Simulation summary

formula, space group, case, functional, remark, result, lab value
ZnS, P3m1, "selenium-on-zinc substitution (Se_Zn) (site 1 of 8), 1 in 24", HSE06 hybrid DFT, doubtful: it includes the strain energy of another functional's geometry, substitution energy 4.1 eV, -
CuPtSc, I4mm, "(100)-oriented surface, 8.4 Å film", DFT-LDA, -, density of states within about 0.2 eV of the Fermi level 0.470 states/eV per atom, -
LaFeAl4, Pmma, "Zn substituting for Al (next to 6 Al, 2 Fe and 4 La), 1 in 16", HISS, -, density of states within about 0.4 eV of the Fermi level 0.353 states/eV per atom, -
1T-PtS2, P-3m1, "lithium-on-platinum substitution (Li_Pt), 1 in 9", HSE06+D3(BJ), doubtful, computed widest gap near the Fermi level 0.424 eV; net spin moment of the cell 0.000 μB; largest spin moment on one atom 0.000 μB, "undoped PtS2 (P-3m1): band gap 0.7 eV (powder, quoted from Hulliger)"
Al12NiCo, P-1, -, DFT (PBEsol), -, volume 15 Å³ per atom, -
Hg2CdSeO6, P-1, "(001)-oriented surface, 13.9 Å film", r2SCAN meta-GGA, -, ionization potential 7.6 eV, -
CaBa5O6, C2/m, -, DFT (PBEsol), -, computed band gap 1.9 eV, -
NbK2Cl6, P-3m1, "neutral interstitial hydrogen atom (H_i), 27-atom cell, from the pure elements", optB88-vdW, doubtful: it includes the strain energy of another functional's geometry, formation energy 0.5 eV, -
NiSr2O3Cl, P4/nmm, "(100)-oriented surface, 9.5 Å film", r2SCAN+rVV10, doubtful: it includes the strain energy of another functional's geometry, surface energy 1.1 J/m², -
SrNi2Ga2, P4/nmm, "(100) surface, 6.3 Å film", OFR2, doubtful: it includes the strain energy of another functional's geometry, surface energy 1.1 J/m², -
AuIr2Te4, Fd-3m, "bromine-on-tellurium substitution (Br_Te), 1 in 32", r2SCAN+SOC, doubtful: it includes the strain energy of another functional's geometry, substitution energy 0.6 eV, -
Rh3GeBi2, Cm, "cadmium-on-bismuth substitution (Cd_Bi), 1 in 12", AM05, doubtful: it includes the strain energy of another functional's geometry, substitution energy 0.6 eV, -
Ni2TaTiSi2, Amm2, -, DFT (PBEsol), -, elastic Debye temperature 362.1 K, -
CaNiSi2, Cmcm, -, mBEEF, -, density of states within about 0.2 eV of the Fermi level 0.383 states/eV per atom, -
AlIr2Ta2Sb, I-42d, -, DFT (PBEsol), -, formation energy -0.6 eV per atom, -
PdBaO3, C2/m, "(010)-oriented surface, 8.4 Å film", HISS, -, computed smallest direct gap 3.644 eV, -
Sn8Se5S3, P1, -, r2SCAN+rVV10, -, formation energy -0.5 eV per atom, -
Ni14MnV, P4/mmm, "neutral manganese antisite on the nickel site (Mn_Ni) (site 2 of 5), 32-atom cell, from the pure elements", SevenNet-l3i5 (machine-learned potential), -, formation energy -0.3 eV, -
CuBi, Pmma, -, r2SCAN+D3(BJ), -, volume 21 Å³ per atom, -
Zn3Pd2, R-3m, "mercury-on-zinc substitution (Hg_Zn) (next to 6 Pd and 8 Zn), 1 in 21", r2SCAN+SOC, -, substitution energy 0.9 eV, -
TlHgInBrCl5, P1, -, DFT (PBEsol), -, mean electron effective mass 0.67 electron masses, -
Ba4Ga6Al8SiGe, I-42m, -, MACE-MPA-0 (machine-learned potential), -, transverse speed of sound in a polycrystal 2.432 km/s; elastic Debye temperature 283.2 K, -
Sn3InAg4Ba2, C222, "aluminum-on-tin substitution (Al_Sn) (5-fold site), 1 in 9", DFT-LDA, doubtful: it includes the strain energy of another functional's geometry, substitution energy 0.3 eV, -
PdNb2Zr2, I4/mmm, -, r2SCAN meta-GGA, -, density of states within about 0.4 eV of the Fermi level 0.868 states/eV per atom, -
Ni6Pd2CoMn, C2, -, BEEF-vdW, doubtful: it includes the strain energy of another functional's geometry, energy of mixing from CoPdNi3 and MnPdNi3 in the Imm2 structure -7.147 meV/atom, -
FeCo4Ni8, C2/m, -, PBEsol+SOC, -, "density of states within about 0.4 eV of the Fermi level 1.155 states/eV per atom; largest spin moment on one atom 2.607 μB; largest orbital moment on one atom, in size 0.069 μB", -
TiBaO3, C222_1, "sodium-on-barium substitution (Na_Ba) (site 2 of 2), 1 in 6", HSE06 hybrid DFT, doubtful: it includes the strain energy of another functional's geometry, substitution energy 4.8 eV, -
Ni4Pt3Co2Fe3, Pm, "neutral vacancy on the nickel sublattice (V_Ni) (next to 2 Co, 4 Fe and 6 Ni), 24-atom cell", DFT-LDA, -, density of states within about 0.4 eV of the Fermi level 0.964 states/eV per atom; spin polarisation near the Fermi level -42.70 %; net spin moment of the cell 29.9 μB; largest spin moment on one atom 2.961 μB, -
In2Zn2Au4Ca3, P-3m1, "neutral indium antisite on the gold site (In_Au) (8-fold site), 33-atom cell", DFT (PBEsol), -, density of states within about 0.4 eV of the Fermi level 0.475 states/eV per atom, -
Si7C4Ge3, P1, "N substituting for C (site 1 of 4), 1 in 8", DFT (PBEsol), "doubtful: the cells may differ in a second way, such as a distortion that only some of them made, so their differences needn't come from the stated change", mean distance from the doped site to its 4 nearest neighbours 2.020 Å, -
CuSc2Se4, I4_1/amd, "bromine-on-selenium substitution (Br_Se), 1 in 16", HSE06 hybrid DFT, -, substitution energy -1.4 eV, -
LiInW2O8, C2/c, -, DD-r2SCANH, -, computed widest gap near the Fermi level 5.654 eV; computed gap between filled and empty levels 5.654 eV, -